With PET-OMat-S (machine-learned potential), we obtain for Cu₂PbTiO₄ in I4̄m2 a volume of 13 Å³ per atom. Calculations on L10 NiFe in P4/mmm (-1% biaxial strain in the (001) plane) with CHGNet 0.3.0 (machine-learned potential) yield a volume of 11 Å³ per atom. When unstrained NiFe (P4/mmm) is measured, the volume is 11.49 Å³/atom (diffraction). With PBE+D3(BJ), we obtain for 1T-TaS2 in P-3m1 a volume of 18 Å³ per atom. When TaS2 (Fmm2) is measured, the volume is 35.06 Å³/atom (diffraction). With SevenNet-l3i5 (machine-learned potential), we obtain for VPt3 in Pm-3m a volume of 15 Å³ per atom. As measured, it has a volume of 14.49 Å³/atom (diffraction). With DFT (PBE), we obtain for fcc Ir in Fm3̄m (at 1.5 GPa) a volume of 14 Å³ per atom. Experiment gives Ir (Fm-3m) at ambient pressure a volume of 14.15 Å³/atom (diffraction). With r2SCAN meta-GGA, we obtain for ordered Nb₀.₇₅Ta₀.₂₅O₂ in C222 (-2% biaxial strain in the (100) plane) a volume of 12 Å³ per atom. With DFT (PBE), we obtain for CrMn₂BSi in I4/mcm a volume of 11 Å³ per atom. With MACE-MPA-0 (machine-learned potential), we obtain for Co2NiCu in Imm2 a volume of 11 Å³ per atom. Calculations on Ba in P6/mmm with PET-OMat-S (machine-learned potential) yield a volume of 63 Å³ per atom. When Ba (Im-3m) is measured, the volume is 63.44 Å³/atom (300 K, diffraction). With DFT (PBEsol), we obtain for ZrTiN2 in C2/m (R-3m order) a volume of 11 Å³ per atom. Calculations on Na₃Cl₂Br in P6̄m2 (-3% biaxial strain in the (0001) plane) with PW91 yield a volume of 23 Å³ per atom. With MACE-MPA-0 (machine-learned potential), we obtain for TmFe₂In in Fm3̄m a volume of 18 Å³ per atom. With SevenNet-l3i5 (machine-learned potential), we obtain for Hg2BeSeTe2 in I-4m2 a volume of 30 Å³ per atom. Calculations on Hf₄CN₃ in Pm3̄m (+1% biaxial strain in the (001) plane) with PET-MAD-S 1.6 (machine-learned potential) yield a volume of 12 Å³ per atom. With DFT (PBE), we obtain for CsW2N6 in Fd-3m a volume of 17 Å³ per atom. Calculations on ordered Ba₀.₅Sr₀.₅TiO₃ in P4mm (-1.6% uniaxial strain along [110]) with rigid-ion Morse (force field) (remark: doubtful) yield a volume of 12 Å³ per atom. Calculations on Sn3C4Si3 in P1 with DFT (PBEsol) yield a volume of 16 Å³ per atom. Calculations on SnBiSbSe₄ in R3m with optB86b-vdW yield a volume of 28 Å³ per atom. Calculations on TiSn2SSe5 in P3m1 with PET-OMat-S+D3(BJ) (machine-learned potential) yield a volume of 24 Å³ per atom. Calculations on PdCoOS in R3m (-1.2% uniaxial strain along [0001]) with DFT (PBEsol) yield a volume of 13 Å³ per atom. Calculations on TiRu₂Ir in P4/mmm with r2SCAN meta-GGA yield a volume of 14 Å³ per atom. Calculations on Al₂NP in P6̄m2 (at 4 GPa) with PET-MAD-S 1.6+D3(BJ) (machine-learned potential) yield a volume of 15 Å³ per atom. Calculations on La2Y3LuO9 in Cm (-1% biaxial strain in the (100) plane) with SevenNet-0 (machine-learned potential) yield a volume of 15 Å³ per atom. Calculations on LiAlSn₂O₆ in R3 with rigid-ion Morse (force field) yield a volume of 11 Å³ per atom. Calculations on Y₂Sc₃N₅ in C2/m (+3% biaxial strain in the (100) plane) with r2SCAN meta-GGA yield a volume of 13 Å³ per atom. With MACE-MPA-0 (machine-learned potential), we obtain for Hg5STe4 in R3m a volume of 35 Å³ per atom. With DFT (PBEsol), we obtain for InAl₂NAs₂ in Imm2 a volume of 20 Å³ per atom. Calculations on Mg₂ZnO₃ in I4/mmm (+0.75% biaxial strain in the (001) plane) with SevenNet-0 (machine-learned potential) yield a volume of 10 Å³ per atom. With DFT-LDA, we obtain for Sn2PbSi in P-4m2 a volume of 31 Å³ per atom. With r2SCAN meta-GGA, we obtain for FeCr₂Se₄ in C2/m (+3% biaxial strain in the (010) plane) a volume of 17 Å³ per atom. Calculations on AgTaO₃ in R3̄c with DFT-LDA yield a volume of 12 Å³ per atom. In the lab, AgTaO3 (R3c) shows a volume of 12.10 Å³/atom (diffraction). With DFT (PBE), we obtain for Zn₃Sn₂Se₂Te₃ in I4mm (at 2 GPa) a volume of 25 Å³ per atom.